First-principles data

According to PBE, GeS4Si (I-4, No. 82) (+2.4% axial strain in the [110] direction) has a lattice parameter c of 8.782 Å, a ρ of 2.567 g/cc, a mean nearest-neighbor separation of 2.168 Å, a d_min(S–first shell) of 2.149 Å, a longest S bond length in the first coordination shell of 2.262 Å and a mean ε_trans of -0.519 %.
According to rev-vdW-DF2, PtSe2Te4Ti2 (P3m1, No. 156) (-3% axial strain in the [11-20] direction) has a lattice parameter c of 18.30 Å, a ρ of 7.093 g/cc, a mean nearest-neighbor separation of 2.650 Å, a d_min(Se–first shell) of 2.564 Å, a longest Se bond length in the first coordination shell of 2.597 Å and a mean ε_trans of 1.164 %.
At the PBE level, AsAuISb (P3m1, No. 156) (external pressure of 2 GPa) (remark: doubtful) shows a lattice parameter c of 22.23 Å.
At the PBEsol level, Mo3P (trimolybdenum phosphide) (I-42m, No. 121) (+0.8% axial strain in the [100] direction) shows a lattice parameter c of 4.791 Å, a ρ of 9.273 g/cc, a mean nearest-neighbor separation of 2.455 Å, a d_min(Mo–first shell) of 2.424 Å, a longest Mo bond length in the first coordination shell of 3.191 Å and a mean ε_trans of -0.272 %. In the lab, unstrained Mo3P (I-42m) shows a = 9.793, c = 4.825 Å (173 K, diffraction). In the lab, unstrained Mo3P (tetragonal, I-42m) shows a density of 9.07 g/cm³.
According to PBEsol, Mn2Sb (dimanganese antimonide) (P4/nmm, No. 129) (magnetic ordering: ferromagnetic) (remark: doubtful) has a lattice parameter c of 6.284 Å and a mean nearest-neighbor separation of 2.643 Å. In experiments on Mn2Sb (C38, P4/nmm), a = 4.08, c = 6.55 Å.
At the PBEsol level, Na4Mn4PAs3 (P4mm) (+0.8% biaxial strain in the (100) plane) shows a lattice parameter c of 14.06 Å, a ρ of 4.183 g/cc, a mean nearest-neighbor separation of 2.634 Å, a d_min(Na–first shell) of 3.021 Å, a longest Na bond length in the first coordination shell of 3.519 Å and a strain perpendicular to the (100) plane of -0.328 %.
At the PBEsol level, GeHf4O16SiSn2 (P-4m2, No. 115) (-1% axial strain in the [100] direction) (remark: doubtful: the cells may differ in a second way, such as a distortion that only some of them made, so their differences needn't come from the stated change) shows a lattice parameter c of 6.486 Å, a ρ of 7.494 g/cc, a mean nearest-neighbor separation of 1.861 Å, a d_min(Si–first shell) of 1.621 Å, a longest Si bond length in the first coordination shell of 1.671 Å and a mean ε_trans of 0.397 %.
According to PBEsol, Br2CsIPb (P4/mmm, No. 123) (ε_biax = -0.8% in the (100) plane) has a lattice parameter c of 6.233 Å, a ρ of 4.858 g/cc, a mean nearest-neighbor separation of 3.208 Å, a d_min(Pb–first shell) of 2.917 Å, a longest Pb bond length in the first coordination shell of 3.116 Å and a strain perpendicular to the (100) plane of 0.199 %.
According to PBE, GeO2 (germanium dioxide) (I-4m2, No. 119) (ε_biax = -1% in the (100) plane) has a lattice parameter c of 5.068 Å, a ρ of 3.299 g/cc, a mean nearest-neighbor separation of 1.779 Å, a d_min(O–first shell) of 1.777 Å, a longest O bond length in the first coordination shell of 1.786 Å and a strain perpendicular to the (100) plane of 0.817 %. When unstrained GeO2 (α, tetragonal, P42/mnm) is measured, the density is 6.239 g/cm³ (293 K).
At the PBE level, Al2C4Ti3W3 (P-3m1, No. 164) (ε_biax = -1.5% in the (10-10) plane) shows a lattice parameter c of 18.46 Å, a ρ of 9.090 g/cc, a mean nearest-neighbor separation of 2.214 Å, a d_min(Al–first shell) of 2.759 Å, a longest Al bond length in the first coordination shell of 3.037 Å and a strain perpendicular to the (10-10) plane of 0.945 %.
At the PBE level, ThMn12-type Be12Ti (ε_biax = +1.5% in the (100) plane) shows a lattice parameter c of 4.228 Å, a ρ of 2.259 g/cc, a mean nearest-neighbor separation of 2.182 Å, a d_min(Ti–first shell) of 2.557 Å, a longest Ti bond length in the first coordination shell of 2.811 Å and a strain perpendicular to the (100) plane of -0.170 %. As measured, unstrained Be12Ti (D2b, I4/mmm) has a = 7.35, c = 4.19 Å (alternative cell to larger D2a cell). As measured, unstrained Be12Ti (I4/mmm) has a density of 2.26 g/cm³ (X-ray density).
At the PBE level, AuCuSn2 (P-3m1, No. 164) (ε_biax = -2.4% in the (10-10) plane) shows a lattice parameter c of 5.207 Å, a ρ of 9.819 g/cc, a mean nearest-neighbor separation of 2.681 Å, a d_min(Cu–first shell) of 2.604 Å, a longest Cu bond length in the first coordination shell of 2.788 Å and a strain perpendicular to the (10-10) plane of 3.004 %. As measured, unstrained AuCuSn2 (P-3m1) has a = 4.26, c = 5.269 Å (single crystal, X-ray diffraction).
According to PBE, La2LiNiSb4 (P-4m2, No. 115) (ε_biax = +1% in the (100) plane) has a lattice parameter c of 10.22 Å, a ρ of 6.764 g/cc, a mean nearest-neighbor separation of 2.930 Å, a d_min(Ni–first shell) of 2.619 Å, a longest Ni bond length in the first coordination shell of 2.637 Å and a strain perpendicular to the (100) plane of -0.673 %.
At the r²SCAN level, Cu3PTe4 (I-42m) (-1% biaxial strain in the (100) plane) shows a lattice parameter c of 11.54 Å, a ρ of 5.989 g/cc, a mean nearest-neighbor separation of 2.533 Å, a d_min(Te–first shell) of 2.522 Å, a longest Te bond length in the first coordination shell of 2.576 Å and a strain perpendicular to the (100) plane of 1.156 %.
According to PBE, Al3RhRu5Ti3 (P4mm, No. 99) (+4.5% axial strain in the [100] direction) has a lattice parameter c of 17.91 Å, a ρ of 7.987 g/cc, a mean nearest-neighbor separation of 2.630 Å, a d_min(Ti–first shell) of 2.607 Å, a longest Ti bond length in the first coordination shell of 3.196 Å and a mean ε_trans of -1.141 %.
According to PBE, Co3FeNi3Ru (P-4m2, No. 115) (+1% axial strain in the [100] direction) has a lattice parameter c of 7.026 Å, a ρ of 9.236 g/cc, a mean nearest-neighbor separation of 2.496 Å, a d_min(Ru–first shell) of 2.526 Å, a longest Ru bond length in the first coordination shell of 2.559 Å and a mean ε_trans of -0.354 %.
At the PBEsol level, IrRu (P-6m2, No. 187) (ε_biax = -1% in the (10-10) plane) shows a lattice parameter c of 4.264 Å, a ρ of 18.05 g/cc, a mean nearest-neighbor separation of 2.639 Å, a d_min(Ir–first shell) of 2.639 Å, a longest Ir bond length in the first coordination shell of 2.714 Å and a strain perpendicular to the (10-10) plane of 0.644 %.
At the PBE level, hcp ruthenium (ε_biax = -1.5% in the (10-10) plane) shows a lattice parameter c of 4.231 Å, a ρ of 12.45 g/cc, a mean nearest-neighbor separation of 2.630 Å, a d_min(Ru–first shell) of 2.630 Å, a longest Ru bond length in the first coordination shell of 2.730 Å and a strain perpendicular to the (10-10) plane of 1.021 %. Experiment gives unstrained Ru (P63/mmc) a = 2.706, c = 4.282 Å (polycrystal, X-ray diffraction). Experiment gives unstrained Ru (hcp, P63/mmc) a density of 12.2 g/cm³ (293 K).
According to PBE, AsLi6P (P-6m2, No. 187) (ε_biax = +4.5% in the (10-10) plane) has a lattice parameter c of 8.048 Å, a ρ of 1.827 g/cc, a mean nearest-neighbor separation of 2.561 Å, a d_min(As–first shell) of 2.490 Å, a longest As bond length in the first coordination shell of 2.931 Å and a strain perpendicular to the (10-10) plane of -1.106 %.
According to PBEsol, Cd2Hg2O3S (P4/mmm, No. 123) (remark: doubtful) has a lattice parameter c of 9.779 Å.
According to r²SCAN, famatinite-type AsCu3Se4 (+3% axial strain in the [100] direction) has a lattice parameter c of 10.92 Å, a ρ of 5.599 g/cc, a mean nearest-neighbor separation of 2.399 Å, a d_min(As–first shell) of 2.460 Å, a longest As bond length in the first coordination shell of 2.460 Å and a mean ε_trans of -1.139 %. As measured, unstrained AsCu3Se4 (I-42m) has a density of 5.61 g/cm³. As measured, unstrained AsCu3Se4 (tetragonal, sphalerite-like, I-42m) has a = 5.57, c = 10.957 Å.
According to r²SCAN, Ta4ZrCN4 (R3m) (at 7.5 GPa) (remark: doubtful) has a lattice parameter c of 38.38 Å.
At the PBEsol level, Hf3Si3N8 (R3) (+1.5% uniaxial strain along [1-100]) shows a lattice parameter c of 6.655 Å, a ρ of 7.517 g/cc, a mean nearest-neighbor separation of 1.803 Å, a d_min(Hf–first shell) of 1.958 Å, a longest Hf bond length in the first coordination shell of 2.199 Å and a mean ε_trans of -0.398 %.
According to PBEsol, FeCo2 (R3m) (+1.5% biaxial strain in the (10-10) plane) has a lattice parameter c of 11.19 Å, a ρ of 8.560 g/cc, a mean nearest-neighbor separation of 2.394 Å, a d_min(Fe–first shell) of 2.277 Å, a longest Fe bond length in the first coordination shell of 2.813 Å and a strain perpendicular to the (10-10) plane of -1.106 %.
At the r²SCAN level, Ag (silver) (R-3m, No. 166) (-1.5% axial strain in the [1-100] direction) shows a lattice parameter c of 21.60 Å, a ρ of 10.38 g/cc, a mean nearest-neighbor separation of 2.863 Å, a d_min(Ag–first shell) of 2.863 Å, a longest Ag bond length in the first coordination shell of 2.934 Å and a mean ε_trans of 0.584 %. Measurements on unstrained Ag (Fm-3m) find a density of 10.5 g/cm³ (bulk).
At the PBE+D3(BJ) level, Al2NP (R3m) (+1% uniaxial strain along [11-20]) shows a lattice parameter c of 17.34 Å, a ρ of 2.754 g/cc, a mean nearest-neighbor separation of 2.022 Å, a d_min(Al–first shell) of 1.899 Å, a longest Al bond length in the first coordination shell of 2.064 Å and a mean ε_trans of -0.268 %.
At the PBEsol level, AlN4Sc3 (R-3m, No. 166) (-1% axial strain in the [11-20] direction) shows a lattice parameter c of 30.25 Å, a ρ of 4.342 g/cc, a mean nearest-neighbor separation of 2.165 Å, a d_min(Sc–first shell) of 2.205 Å, a longest Sc bond length in the first coordination shell of 2.220 Å and a mean ε_trans of 0.214 %.
At the PBEsol level, GeSiW (I4mm, No. 107) (ε_biax = +2.25% in the (100) plane) shows a lattice parameter c of 8.196 Å, a ρ of 10.77 g/cc, a mean nearest-neighbor separation of 2.655 Å, a d_min(W–first shell) of 2.647 Å, a longest W bond length in the first coordination shell of 2.814 Å and a strain perpendicular to the (100) plane of -1.279 %.
According to PBE, Föppl-structure lithium peroxide (+0.8% axial strain in the [11-20] direction) has a lattice parameter c of 7.677 Å, a ρ of 2.285 g/cc, a mean nearest-neighbor separation of 1.806 Å, a d_min(O–first shell) of 1.549 Å, a longest O bond length in the first coordination shell of 1.549 Å and a mean ε_trans of -0.155 %. Measurements on unstrained LiO (hexagonal, P63/mmc) find c = 7.71 Å and a density of 2.363 g/cm³.
At the PBE+D3(BJ) level, alpha-V2O5 (Pmmn) (at 1 GPa) (remark: doubtful) shows a lattice parameter c of 4.263 Å. Experimentally, V2O5 (alpha, orthorhombic layered, Pmmn) has a = 11.512, b = 4.371, c = 3.564 Å (Pmnm setting, X-ray diffraction, on the paper's own axes).
According to PBE, In4S3Se3 (R32) (-2.4% biaxial strain in the (10-10) plane) has a lattice parameter c of 17.95 Å, a ρ of 5.417 g/cc, a mean nearest-neighbor separation of 2.630 Å, a d_min(Se–first shell) of 2.656 Å, a longest Se bond length in the first coordination shell of 2.881 Å and a strain perpendicular to the (10-10) plane of 2.744 %.
According to r²SCAN, O6RuSnSr2 (I4/m, No. 87) (remark: doubtful) has a lattice parameter c of 8.067 Å and a mean bond length between the Sn site and its 6 nearest neighbours of 2.057 Å.